First-principles data

According to SCAN, HfTiO<sub>4</sub> (hafnium titanate) (P2<sub>1</sub>/m, no. 11) (under biaxial strain of +2.4% in the (010) plane, other dimensions fixed) has a theoretical electronic band gap of 3.68 eV. Experimentally, HfTiO4 (orthorhombic, Pbcn) has an optical gap of 3.42 eV (film, as deposited, indirect allowed transition, XPS Hf:Ti 0.48:0.52, optical absorption).
At the r2SCAN+D3(BJ)-ATM level, Th<sub>2</sub>In (I4/mcm, no. 140) shows a theoretical electronic band gap of 0.00 eV.
According to PBEsol, Co<sub>3</sub>NiGeSi<sub>3</sub> (R3, no. 146) (sheared by +0.75% between the [11-20] and [1-100] axes) has a theoretical electronic band gap of 0.00 eV.
At the PBEsol level, CsSrF<sub>3</sub> (cesium strontium fluoride) (R-3c, no. 167) shows a theoretical electronic band gap of 6.44 eV.
According to PBEsol, hexagonal manganese antimonide (without spin polarization) has a theoretical electronic band gap of 0.00 eV.
At the LDA level, a sheet of NiSe (nickel(II) selenide) (biaxial strain ε<sub>∥</sub> = +2%) shows a theoretical electronic band gap of 0.00 eV.
According to HSE06, ZrTiO<sub>4</sub> (zirconium titanate) (P2<sub>1</sub>/c, no. 14) has a theoretical electronic band gap of 3.75 eV. Measurements on ZrTiO4 (alloy, Pbcn) find a band gap of 3.65 eV (diffuse reflectance at room temperature).
According to WC, Ni<sub>3</sub>Fe (Pmmn, no. 59) has a theoretical electronic band gap of 0.00 eV.
At the HSE06@PBE level, wurtzite cadmium sulphide (P6<sub>3</sub>mc, no. 186) shows a theoretical electronic band gap of 1.99 eV. Experiment gives it a band gap of 2.42 eV (bulk).
According to HSE06@PBE, Ba<sub>2</sub>OTe (R-3m, no. 166) has a theoretical electronic band gap of 1.77 eV. In experiments on Ba2OTe (P4/nmm), the optical gap is 3.0 eV (approximate value).
According to PBEsol, Ti<sub>5</sub>Ge<sub>3</sub> (P6<sub>3</sub>/mcm, no. 193) ((0001) in-plane biaxial strain of -2%) has a theoretical electronic band gap of 0.00 eV. Measurements on unstrained Ti5Ge3 (P63/mcm) find a band gap of 0 eV (metallic, no gap).
At the HSEsol level, Li<sub>2</sub>PdO<sub>2</sub> (Immm, no. 71) shows a theoretical electronic band gap of 3.12 eV.
According to PBEsol, H4NF (P63mc) (-0.5% biaxial strain in the (0001) plane) has a theoretical electronic band gap of 6.55 eV.
At the HSEsol level, WMoN2 (P3m1) shows a theoretical electronic band gap of 0.00 eV.
According to PBE, Re<sub>3</sub>C (Cmcm, no. 63) (at 6 GPa) has a theoretical electronic band gap of 0.00 eV.
At the HSE06@PBE level, In<sub>3</sub>GaP<sub>4</sub> (P-4m2, no. 115) shows a theoretical electronic band gap of 1.29 eV. In experiments on In0.75Ga0.25P (P63mc), the band gap is 1.6 eV (nanostructure, 10 K, photoluminescence assigned to band-to-band emission).